Q: What does B3LYP give for hP12-WB2?
A: The isotropic shear modulus is 225 GPa, the isotropic modulus of elasticity E is 549 GPa, the ν (polycrystalline) is 0.217, the C11 is 602 GPa, the C12 is 133 GPa and the C13 is 190 GPa.

Q: What does PBE+D3 give for orthorhombic Cd4P2I3 (Pbca, No. 61)?
A: The a is 12.581 Å, the unit-cell parameter b is 12.918 Å and the c-axis length is 12.665 Å.
Measurements on it find a = 12.654, b = 12.89, c = 12.725 Å (diffraction, on the paper's own axes).

Q: What does PBE0 give for La3S4 (I-43d)?
A: The average volume per atom is 24 Å^3/atom.
Measurements on it find a volume of 23.52 Å³/atom (diffraction).

Q: What does hybrid DFT (HSE06) give for hexagonal YMnO3 (P63cm, No. 185)?
A: The Mn spin moment is 3.24 Bohr magnetons.
In experiments on it, the ordered moment is 3.3 μB (for Mn, 10 K, neutron powder diffraction).

Q: What does PBEsol-1/2 give for zircon-type LuVO4 (structure relaxed at the r²SCAN level)?
A: The calculated electronic band gap is 4.1 eV.
Experiment gives LuVO4 (I41/amd) a band gap of 3.8 eV (single crystal).

Q: What does SCAN give for β-MnS (F-43m)?
A: The calculated electronic band gap is 2.1 eV.

Task: estimate the PBE+U result for corundum-type Cr2O3.
Answer: formation energy -2.3 eV atom⁻¹
As measured, it has a formation enthalpy of -1139.7 kJ/mol (298 K).

Q: What does DFT (r2SCAN) give for trigonal EuMg2Sb2 (P-3m1, No. 164)?
A: The Eu spin moment is 6.93 Bohr magnetons.

Q: What does DFT (PBEsol) give for pyrochlore Nd2Zr2O7?
A: The a is 10.645 Å.
Measurements on Nd2Zr2O7 (Fd-3m) find a = 10.67 Å (pyrochlore).

Q: What does r²SCAN+rVV10 give for Mo?
A: The speed of sound for longitudinal waves is 6.65 km/s, the transverse speed of sound is 3.56 km/s and the θ_Debye is 473 K.
In experiments on it, the longitudinal speed of sound is 6.47 km/s (bcc, polycrystal), the transverse speed of sound is 3.35 km/s (polycrystal, 295 K) and the Debye temperature is 380 K (bcc, 298 K).

Task: estimate the rVV10 result for Ca10Ge16B6O51 (Pba2).
Answer: formation energy -2.3 eV atom⁻¹

Q: What does r²SCAN+U+rVV10 with independent particles and HSE06's gap give for CdCl2-type NiCl2 (R-3m, No. 166) (at the r2SCAN+U+rVV10 geometry)?
A: The ε∞ is 3.70.